Q: What does DFT (PBEsol) give for Ta4VCN4 (P3m1, trigonal) (remark: without LO-TO splitting)?
A: The highest-frequency Γ mode without LO–TO splitting is 692 cm^-1.

Task: estimate the DFT (r2SCAN) result for HgIn4As4O (R3m, rhombohedral) (remark: without LO-TO splitting).
Answer: highest-frequency Γ mode without LO–TO splitting 524 cm^-1

Q: What does DFT (r2SCAN) give for Zr5Cr (Cmmm, orthorhombic) (remark: without LO-TO splitting)?
A: The highest-frequency Γ mode without LO–TO splitting is 196 cm^-1.

Task: estimate the PET-OMAD-S (machine-learned potential) result for MgTaSb (P4/nmm, tetragonal) (remark: without LO-TO splitting).
Answer: highest-frequency Γ mode without LO–TO splitting 257 cm^-1

Task: estimate the CHGNet 0.3.0 (machine-learned potential) result for ZnO (P4_2/mmc, tetragonal) (remark: without LO-TO splitting).
Answer: highest-frequency Γ mode without LO–TO splitting 558 cm^-1
Experiment gives ZnO (P63mc) a highest zone-centre phonon of 552 cm⁻¹ (the silent B1 mode, at 10 K, by inelastic neutron scattering, on a single crystal).

Q: What does hybrid DFT (HSE06) give for CuAu-type CuGaS2 (remark: without LO-TO splitting)?
A: The highest-frequency Γ mode without LO–TO splitting is 346 cm^-1.
As measured, CuGaS2 (chalcopyrite, I-42d) has a highest zone-centre phonon of 372 cm⁻¹ (Raman spectroscopy).

Task: estimate the DFT (r2SCAN) result for 4H-Ge (+2.4% biaxial strain in the (11-20) plane) (remark: without LO-TO splitting).
Answer: highest-frequency Γ mode without LO–TO splitting 285 cm^-1
As measured, unstrained Ge (Fd-3m) has a highest zone-centre phonon of 301 cm⁻¹ (Raman spectroscopy).

Task: estimate the DFT (PBEsol) result for Mg2EuAs2 (P-3m1, trigonal) (-0.5% biaxial strain in the (0001) plane) (remark: without LO-TO splitting).
Answer: highest-frequency Γ mode without LO–TO splitting 277 cm^-1

Task: estimate the AM05 result for L10 PdCu (remark: without LO-TO splitting).
Answer: highest-frequency Γ mode without LO–TO splitting 225 cm^-1

Task: estimate the HSE03 result for Ca3AlO (Pm-3m, cubic) (+1% uniaxial strain along [110]) (remark: doubtful: the k-mesh, or the interpolation on it, may be too coarse; without LO-TO splitting).
Answer: highest-frequency Γ mode without LO–TO splitting 284 cm^-1

Q: What does DFT (r2SCAN) give for B2 MnZn (Pm-3m) (on the lattice of MnAl) (remark: without LO-TO splitting)?
A: The highest-frequency Γ mode without LO–TO splitting is 229 cm^-1.

Q: What does PET-OMat-S (machine-learned potential) give for BaSO4 (I41/amd) (remark: without LO-TO splitting)?
A: The highest-frequency Γ mode without LO–TO splitting is 1045 cm^-1.
When BaSO4 (Pnma) is measured, the highest zone-centre phonon is 1166 cm⁻¹ (295 K, Raman spectroscopy).

Task: estimate the PET-OMAD-S (machine-learned potential) result for Ca2BaTe3 (P-3m1, trigonal) (remark: without LO-TO splitting).
Answer: highest-frequency Γ mode without LO–TO splitting 202 cm^-1

Task: estimate the DFT (PBEsol) result for Ba4CaTe5 (I4/mmm, tetragonal) (on the lattice of Sr4CaTe5) (remark: without LO-TO splitting).
Answer: highest-frequency Γ mode without LO–TO splitting 202 cm^-1

Task: estimate the SevenNet-l3i5 (machine-learned potential) result for In4BPSb4 (R3m, rhombohedral) (remark: without LO-TO splitting).
Answer: highest-frequency Γ mode without LO–TO splitting 403 cm^-1

Task: estimate the DFT (PBEsol) result for Pd5ZnP (P4/mmm) (remark: without LO-TO splitting).
Answer: highest-frequency Γ mode without LO–TO splitting 331 cm^-1